In experiments on KN3 (I4/mcm), the electronic permittivity is 2.3. Calculations on tetragonal KN$_{3}$ (space group I4/mcm) with r2SCAN meta-GGA yield a clamped-ion dielectric permittivity ε(∞) of 2.48, a frequency of the softest optical mode at the Brillouin-zone center of 103 cm-1 and a frequency of the highest optical mode at the Γ point (LO–TO splitting included) of 2168 cm-1. With DFT (PBEsol), we obtain for Sb$_{2}$Se$_{2}$S (space group P2$_{1}$/m) a clamped-ion dielectric permittivity ε(∞) of 17.72, a frequency of the softest optical mode at the Brillouin-zone center of 46 cm-1, a frequency of the highest optical mode at the Γ point (LO–TO splitting included) of 310 cm-1 and an average polar-mode frequency ⟨ω⟩ of 64 cm-1. With r2SCAN meta-GGA, we obtain for NH$_{4}$Na$_{2}$I$_{3}$ (space group Cm) a clamped-ion dielectric permittivity ε(∞) of 3.08. Calculations on TiOF$_{2}$ (space group P3$_{1}$21) with r2SCAN meta-GGA yield a clamped-ion dielectric permittivity ε(∞) of 3.42, a lowest optical phonon frequency of 99 cm-1, a frequency of the highest optical mode at the Γ point (LO–TO splitting included) of 1010 cm-1, a greatest of the three principal refractive indices of 1.97 and a max. principal BEC of Ti of 6.91 e. With r2SCAN meta-GGA, we obtain for Pb$_{3}$BaS$_{4}$ (space group R$\bar{3}$m) a clamped-ion dielectric permittivity ε(∞) of 9.21, a frequency of the softest optical mode at the Brillouin-zone center of 25 cm-1, a frequency of the highest optical mode at the Γ point (LO–TO splitting included) of 258 cm-1 and an average polar-mode frequency ⟨ω⟩ of 27 cm-1. Calculations on CdIBr (space group Pmmn) with r2SCAN meta-GGA yield a clamped-ion dielectric permittivity ε(∞) of 4.32. Calculations on TaLiO$_{2}$ (space group P6$_{3}$/mmc) with HSE06 hybrid DFT yield a clamped-ion dielectric permittivity ε(∞) of 7.15, a frequency of the softest optical mode at the Brillouin-zone center of 52 cm-1 and a frequency of the highest optical mode at the Γ point (LO–TO splitting included) of 729 cm-1. Calculations on Cu$_{4}$BaS$_{3}$ (space group Cmcm) with r2SCAN meta-GGA yield a clamped-ion dielectric permittivity ε(∞) of 9.18, a frequency of the softest optical mode at the Brillouin-zone center of -19 cm-1 and a frequency of the highest optical mode at the Γ point (LO–TO splitting included) of 321 cm-1. With r2SCAN meta-GGA, we obtain for ZnCdSi$_{2}$As$_{4}$ (space group I$\bar{4}$) a clamped-ion dielectric permittivity ε(∞) of 11.24. Calculations on AgTlSe (space group Pnma) with r2SCAN meta-GGA yield a clamped-ion dielectric permittivity ε(∞) of 13.58. With r2SCAN meta-GGA, we obtain for Li$_{3}$AsSe$_{4}$ (space group I$\bar{4}$2m) a clamped-ion dielectric permittivity ε(∞) of 5.14, a frequency of the softest optical mode at the Brillouin-zone center of 55 cm-1, a frequency of the highest optical mode at the Γ point (LO–TO splitting included) of 402 cm-1 and an average polar-mode frequency ⟨ω⟩ of 251 cm-1. With r2SCAN meta-GGA, we obtain for malayaite (SnCaSiO$_{5}$) a clamped-ion dielectric permittivity ε(∞) of 3.21, a frequency of the softest optical mode at the Brillouin-zone center of 17 cm-1 and a frequency of the highest optical mode at the Γ point (LO–TO splitting included) of 1005 cm-1. With r2SCAN meta-GGA, we obtain for Pb$_{2}$VO$_{8}$Se$_{2}$Cl (space group P2$_{1}$) a clamped-ion dielectric permittivity ε(∞) of 4.59, a frequency of the softest optical mode at the Brillouin-zone center of 34 cm-1, a frequency of the highest optical mode at the Γ point (LO–TO splitting included) of 968 cm-1 and an average polar-mode frequency ⟨ω⟩ of 84 cm-1. Experiment gives GeO2 (P42/mnm) an electronic permittivity of 4.4 (along c). With r2SCAN meta-GGA, we obtain for α-quartz GeO2 (space group P3121) a clamped-ion dielectric permittivity ε(∞) of 2.95, a frequency of the softest optical mode at the Brillouin-zone center of 122 cm-1, a frequency of the highest optical mode at the Γ point (LO–TO splitting included) of 965 cm-1 and an average polar-mode frequency ⟨ω⟩ of 312 cm-1. Calculations on Na$_{2}$ZrO$_{6}$ (space group P$\bar{6}$2m) with r2SCAN meta-GGA yield a clamped-ion dielectric permittivity ε(∞) of 2.57, a lowest optical phonon frequency of -153 cm-1 and a frequency of the highest optical mode at the Γ point (LO–TO splitting included) of 875 cm-1. With r2SCAN meta-GGA, we obtain for NbS$_{2}$ICl (space group P$\bar{1}$) a clamped-ion dielectric permittivity ε(∞) of 5.64.